DFT results

1. L21 MnNi$_2$Sb(110) surface, 8.4 Å film: LDA work function 4.45 eV
2. HfWC, (11$\bar{2}$0)-oriented slab, about 8 Å thick: PBEsol lattice constant a 4.994 Å, lattice constant b 5.362 Å, mean distance to the nearest neighbour 2.100 Å, height between the outermost atoms 6.285 Å
3. AlN: MACE-MPA-0 (machine-learned potential) shear modulus (Hill average) 107.5 GPa, Young's modulus (Hill average) 267.8 GPa, elastic constant C11 360.7 GPa, elastic constant C12 133.0 GPa, elastic constant C13 90.20 GPa, elastic constant C33 262.6 GPa [expt.: shear modulus = 131 GPa, Young's modulus = 310 GPa (hexagonal), C11 = 410 GPa (wurtzite, 300 K), C12 = 149 GPa, C13 = 100 GPa (wurtzite, 300 K), C33 = 395 GPa (wurtzite)]
4. MgMnSeTe in Pm, Cu substituting for Mn, 1 in 8: PBEsol (remark: doubtful: the moment doesn't fit the electron count, so bands are partly filled on this k-mesh) net spin moment of the cell 4.443 μB, largest spin moment on one atom 4.139 μB
5. TiMoS$_2$Te$_2$ in P$\bar{6}$m2, no. 187, P$_\text{Te}$, 1 in 8: PBE+D3(BJ) lattice constant a 3.370 Å, lattice constant c 12.43 Å, mean distance from the doped site to its 3 nearest neighbours 2.380 Å, change in volume per atom -1.664 %
6. L12 Fe$_3$Pt(111) surface in Pm$\bar{3}$m, no. 221, 4.2 Å film: r²SCAN (remark: doubtful: it includes the strain energy of another functional's geometry) surface energy 1.96 J/m²
7. alpha-cristobalite SiO2 in P41212, (001) surface, 6.8 Å film: LDA mean distance to the nearest neighbour 1.574 Å, distance between the film's outermost nuclei 5.611 Å, shortest distance between two atoms 1.512 Å
8. ordered MoS$_{0.25}$Se$_{1.75}$ in P3m1, no. 156: PBE+D2 calculated widest gap near the Fermi level 0.576 eV, calculated gap between filled and empty levels 0.576 eV
9. α-SnSe in Pnma, sheet, 1 layer: r²SCAN ionization potential 4.44 eV [expt.: SnSe (orthorhombic (GeS-type, Pnma)): ionisation energy = 4.92 eV ((100) face, XPS secondary cut-off)]
10. ordered GeS$_{0.2}$Te$_{0.8}$ in Cm, no. 8: PET-OMat-S (machine-learned potential) energy of formation -0.12 eV per atom
11. CoSn2 in I4/mcm, neutral Sn interstitial, 24-atom cell, Sn-rich: r²SCAN (remark: doubtful: it includes the strain energy of another functional's geometry) defect formation energy 6.07 eV
12. MnTiO3 in R3c: r²SCAN largest spin moment on one atom 4.416 μB [expt.: ordered moment = 3.9 μB (for Mn, 2 K, neutron diffraction)]